We ran PBE on a freestanding sheet of GeBiSbTe4 (uniaxial Δa/a_0 = +3%, with a the shortest lattice vector) and found that its electron affinity (EA) is 4.43 eV.
When rock-salt BaTe (Fm-3m) (-4.5% uniaxial strain along [111]) is calculated with PBEsol, the wavenumber of the lowest-lying optical phonon at the Brillouin zone centre (negative if imaginary) is 93.72 cm⁻¹, the average electronic part of the relative permittivity is 6.461 and the polarization-averaged long-wavelength refractive index is 2.542. In the lab, unstrained BaTe (cubic, Fm-3m) shows a refractive index of 2.44 (at 589 nm, 298 K). In the lab, unstrained BaTe (rock-salt, Fm-3m) shows an electronic permittivity of 5.3.
When cubic Ca2AlVO6 (Fm-3m, No. 225) (at p = 6 GPa) is calculated with PBEsol, the directionally averaged hole effective mass (harmonic mean) is 1.024 m_e.
We ran rev-vdW-DF2 on trigonal Ta4WN4Cl4 (P3m1, No. 156) and found that its ρ is 8.165 g/cc, its mean distance to the closest neighbouring atom is 2.215 Å, its length of lattice vector a is 3.119 Å, its cell parameter along the c axis is 26.69 Å and its mean bond length between the W site and its 3 nearest neighbours is 2.429 Å.
We ran PBE+D3(BJ) on monoclinic MgSn2O3 (P21/m, No. 11) (-1.2% strain applied along the [010] axis) and found that its computed energy gap is 1.28 eV.
When tetragonal LaC2 (I4/mmm) is calculated with r2SCAN, the cell volume per atom is 17.1 Å³/atom. Experiment gives it a volume of 16.95 Å³/atom (diffraction).
We ran GFN1-xTB (tight binding) on orthorhombic AlB5N6 (Amm2, No. 38) (at p = 2 GPa) and found that its computed energy gap is 1.24 eV.
When fluorite TiO2 is calculated with Buckingham (force field), the cell volume per atom is 9.3 Å³/atom. When TiO2 (P42/mnm) is measured, the volume is 10.41 Å³/atom (diffraction).
We ran PBE on monoclinic PbMgZnN2 (P2/c, No. 13) and found that its ρ is 7.396 g/cc, its mean distance to the closest neighbouring atom is 2.238 Å, its length of lattice vector a is 6.589 Å, its length of lattice vector b is 7.151 Å, its cell parameter along the c axis is 6.193 Å and its β (conventional cell) is 90.13 deg.
We ran r2SCAN on hexagonal CsCl (P63/mmc, No. 194) (remark: doubtful: it includes the strain energy of another functional's geometry) and found that its energy relative to the rock-salt phase is 58.55 meV per atom.
We ran PBE+rVV10L on L12 Pt3In (Pm-3m) and found that its cell volume per atom is 16.4 Å³/atom. Measurements on it find a volume of 15.86 Å³/atom (diffraction).
When SnCO4 (P4/nbm) is calculated with r2SCAN (remark: doubtful: it includes the strain energy of another functional's geometry), the enthalpy of formation is -1.13 eV atom⁻¹.
When tetragonal Ti2TaW3Al10 (P4mm, No. 99) is calculated with rSCAN (remark: doubtful: it includes the strain energy of another functional's geometry), the enthalpy of formation is -0.22 eV atom⁻¹.
When cubic AlIn3As4 (P-43m, No. 215) is calculated with PBEsol, the wavenumber of the lowest-lying optical phonon at the Brillouin zone centre (negative if imaginary) is 47.67 cm⁻¹.
We ran PBE on orthorhombic Mn7FeNi8 (Fmmm, No. 69) and found that its maximum first-shell bond length around nickel is 3.088 Å.
When Co2GeSi (P21/m) is calculated with optB88-vdW, the mean density of states in a window of roughly ±0.2 eV centred on E_F is 0.611 states/eV per atom, the spin polarization around the Fermi energy is -23.13 % and the largest local magnetic moment (spin contribution) is 0.328 Bohr magnetons.
We ran rigid-ion Morse (force field) on cubic ZnCr2O4 (Fd-3m, No. 227) (-2.4% isotropic strain within the (001) plane) (remark: not the ground state) and found that its cell volume per atom is 10.2 Å³/atom. When unstrained ZnCr2O4 (Fd-3m) is measured, the volume is 10.32 Å³/atom (298 K, diffraction).
We ran rSCAN on V3S4 (P63/m) and found that its computed energy gap is 0.00 eV.
We ran PBE on Cr3Si (Pm-3n) (at 8 GPa) and found that its mean density of states in a window of roughly ±0.2 eV centred on E_F is 0.683 states/eV per atom.
We ran PBEsol on tetragonal YC2 and found that its cell volume per atom is 13.5 Å³/atom. When it is measured, the volume is 13.95 Å³/atom (diffraction).
When Cr2WHfN4 (P3m1) (-2% biaxial strain in the (0001) plane) is calculated with PBE (remark: doubtful), the mean density of states in a window of roughly ±0.4 eV centred on E_F is 0.496 states/eV per atom.
We ran r2SCAN on monoclinic V2TaNbO8 (C2/m, No. 12) and found that its magnetic moment is 0.32 μ_B/atom.
We ran SevenNet-l3i5+D3(BJ) (machine-learned potential) on corundum-type In2O3 (R-3c) and found that its cell volume per atom is 13.0 Å³/atom. When it is measured, the volume is 12.61 Å³/atom (diffraction).
When monoclinic CdZn4O5 (Cm, No. 8) (-0.8% isotropic strain within the (001) plane) is calculated with vdW-DF, the computed energy gap is 0.71 eV.